Calculated properties

Formula; Symmetry; System; measured; Functional; Remark; Result
InBiSe3; R3m; at a pressure of 3 GPa; InBiSe3 (alloy, R-3m): band gap 0.85 eV (film, optical); HSE06+D3(BJ); -; calculated band gap 0.90 eV
Bi2BaO4; R-3m; -; -; SevenNet-0+D3(BJ) (machine-learned potential); -; "elastic constant C44 1.05 GPa; Poisson's ratio (Hill average) 0.441"
HfIr7; Fm-3m; -; -; MACE-MPA-0 (machine-learned potential); -; "longitudinal speed of sound in a polycrystal 5.209 km/s; transverse speed of sound in a polycrystal 2.923 km/s; elastic Debye temperature 392.8 K"
Sn2Be2P3As; C2; -; -; DFT (PBEsol); doubtful; "mean electronic relative permittivity 11.85; long-wavelength refractive index (mean over directions) 3.442"
Zn2NiRh; P4/mmm; -; -; DFT (PBEsol); -; "density of states within about 0.2 eV of the Fermi level 0.349 states/eV per atom; mean Fermi velocity 5.061 10⁵ m/s; shear modulus (Hill average) 78.32 GPa; Young's modulus (Hill average) 206.2 GPa; elastic constant C11 313.1 GPa; elastic constant C12 82.77 GPa"
Cu2AgAsTe4; I-42m; +1.6% biaxial (001) strain at constant perpendicular cell length; -; HSE06 hybrid DFT; doubtful; calculated band gap 0.25 eV
Ba4SbAs3O14; C2/m; -; -; r2SCAN meta-GGA; -; electron effective mass 0.34 electron masses
Al7Pt; P2/m; -; -; DFT-LDA; -; volume 15.2 Å³ per atom
Ba3Hf2S7; I4/mmm; -; -; DFT (PBEsol); -; bulk modulus 68 GPa
Sn2Ir2Zn; P-3m1; -; -; r2SCAN meta-GGA; -; formation energy -0.23 eV per atom
MoW2GeC4; P3m1; -; -; r2SCAN meta-GGA; -; "density 9.642 g/cm³; mean distance to the nearest neighbour 1.990 Å; lattice constant a 3.175 Å; lattice constant c 11.53 Å; mean distance from the Ge site to its 4 nearest neighbours 1.977 Å"
ZnLaSi; P-6m2; +3% (0001) biaxial strain; -; DFT-LDA; -; "density of states within about 0.2 eV of the Fermi level 0.873 states/eV per atom; mean Fermi velocity 2.810 10⁵ m/s; energy relative to the unstrained cell 21.60 meV/atom; mean in-plane stress, positive in tension 5.295 GPa"
MgTe (magnesium telluride); R3m; +0.5% (0001) biaxial strain; -; mBEEF; -; "energy relative to the unstrained cell 0.376 meV/atom; mean in-plane stress, positive in tension 0.363 GPa"
high-temperature hexagonal barium aluminum oxide; -; -0.75% [1-100] uniaxial strain; BaAl2O4 (P63): optical gap 6.5 eV (roughly, at 10 K, by ultraviolet excitation spectroscopy, on a powder); B3LYP+SOC; -; calculated band gap 5.91 eV
YSc2InN4; P4/mmm; -; -; MACE-MPA-0 (machine-learned potential); -; lowest optical phonon at the zone centre (negative if imaginary) 91.08 cm⁻¹
ZnBe3Te4; P-43m; -; -; PET-OMAD-S (machine-learned potential); without LO-TO splitting; highest zone-center phonon 506 cm⁻¹